Computed values

| formula | space group | case | functional | remark | computed band gap [eV] | measured |
|---|---|---|---|---|---|---|
| MgCdSTe | #156 | ε<sub>biax</sub> = +2% in the (0001) plane | PBE+D3(BJ) | - | 0.76 | - |
| T′-La<sub>4</sub>Ni<sub>3</sub>O<sub>8</sub> | - | - | PBE | - | 0.00 | - |
| Al2SeS | P3m1 | - | HSE06@PBE | - | 2.01 | - |
| BaCu2S2 | I4/mmm | - | HSE06 | - | 1.34 | BaCu2S2 (phase not stated): band gap = 2.3 eV |
| t-HfO<sub>2</sub> | - | - | HSE06@PBE | - | 6.44 | HfO2 (phase not stated): band gap = 5.8 eV |
| LaB<sub>6</sub> | #221 | ε<sub>biax</sub> = -1.5% in the (001) plane | PBEsol | - | 0.00 | - |
| ordered AlP<sub>0.5</sub>As<sub>0.5</sub> | #160 | ε<sub>biax</sub> = -2.4% in the (11-20) plane | GW (G₀W₀@PBE) | - | 1.73 | - |
| Zn<sub>3</sub>InAlO<sub>6</sub> | #160 | ε<sub>biax</sub> = +0.5% in the (0001) plane | HSEsol | - | 2.98 | - |
| glaserite-type K<sub>3</sub>NaSe<sub>2</sub>O<sub>8</sub> | - | -1.5% uniaxial strain parallel to [1-100] | HSE06@PBE | - | 5.98 | - |
| MgWO<sub>4</sub> | #141 | - | HSE06@PBE | - | 6.28 | MgWO4 (wolframite, monoclinic, P2/c): band gap = 4.06 eV |
| Li<sub>2</sub>AgSn<sub>2</sub> | #141 | - | PBEsol+D3 | - | 0.00 | - |
| GeSi<sub>2</sub> | #156 | -3% uniaxial strain parallel to [0001] | GW (G₀W₀@PBE) | - | 0.60 | - |
| ordered Si<sub>0.5</sub>Ge<sub>0.25</sub>Sn<sub>0.25</sub> | #115 | ε<sub>biax</sub> = +1% in the (110) plane | LDA | doubtful: the gap is so narrow that the bands may be crossed or inverted | 0.02 | - |
| VWN<sub>2</sub> | #44 | -3% uniaxial strain parallel to [100] | PBE | - | 0.00 | - |
| ordered Sb<sub>2</sub>Se<sub>1.5</sub>Te<sub>1.5</sub> | #6 | -1% uniaxial strain parallel to [100] | PBEsol0 | - | 1.29 | unstrained Sb2Se1.5Te1.5 (alloy): optical gap = 0.09 eV (optical properties) |
| BaCaF<sub>2</sub>Cl<sub>2</sub> | #166 | at a pressure of 4 GPa | LDA | - | 3.05 | - |
| CdSnW<sub>2</sub>O<sub>8</sub> | #3 | constrained to the CdZnW<sub>2</sub>O<sub>8</sub> lattice | PBE+U | - | 0.38 | - |
| Li<sub>2</sub>RhScO<sub>4</sub> | #164 | - | HSE06 | - | 2.94 | - |
| rock-salt SnTe | - | - | HSE06 | - | 0.27 | band gap = 0.18 eV (NaCl type, at L) |
| Co<sub>3</sub>Pd | #12 | ε<sub>biax</sub> = +1.5% in the (001) plane | optB88-vdW | - | 0.00 | - |
| Cs<sub>2</sub>PbGeBr<sub>6</sub> | #225 | constrained to the Cs<sub>2</sub>PbGeCl<sub>6</sub> lattice | PBE | doubtful: the gap is so narrow that the bands may be crossed or inverted | 0.12 | - |
| Si<sub>2</sub>CGe | #160 | - | SCAN | - | 0.00 | - |
| ordered GaP<sub>0.5</sub>As<sub>0.5</sub> | #156 | - | HSE06@PBE | - | 1.62 | GaP0.5As0.5 (alloy, F-43m): band gap = 2.0 eV (300 K) |
| Na<sub>2</sub>TaNbO<sub>6</sub> | #148 | uniaxial ε_[0001] = -3%, ε<sub>⊥</sub> = 0 | HSE06@PBE | - | 4.18 | - |
| MnCrGa<sub>2</sub> | #225 | - | rSCAN | - | 0.00 | - |
| MoSeS | #187 | - | r²SCAN | - | 0.53 | MoSeS (P3m1): band gap = 1.96 eV (film, 1 layer, 13 K, scanning tunnelling spectroscopy) |
| Cd<sub>2</sub>ZnSe<sub>3</sub> | #156 | - | LDA | - | 0.64 | Cd2ZnSe3 (alloy, P63mc): band gap = 1.99 eV (295 K, photoluminescence) |
| B1 MgTe | - | ε<sub>biax</sub> = +1% in the (001) plane | PBE | - | 0.38 | unstrained MgTe (zincblende, F-43m): band gap = 3.4 eV (direct, low temperature) |
| zinc-blende GaAs | - | - | revPBE+SOC | - | 0.45 | band gap = 1.42 eV (zincblende, 300 K, spectroscopic ellipsometry) |
| BaSrTi<sub>2</sub>O<sub>6</sub> | #160 | - | r²SCAN | - | 2.49 | Ba0.5Sr0.5TiO3 (alloy, Pm-3m): optical gap = 3.05 eV (film, spin-coated at 5500 rpm on Si, annealed at 850 C, Tauc plot from reflectance) |
| layered hexagonal AlN | #194 | - | HSE06@PBE | - | 4.67 | AlN (wurtzite, P63mc): band gap = 6.2 eV (298 K) |
| Cs<sub>2</sub>AuInCl<sub>6</sub> | #31 | at a pressure of 8 GPa | HSE06@PBE | - | 2.41 | - |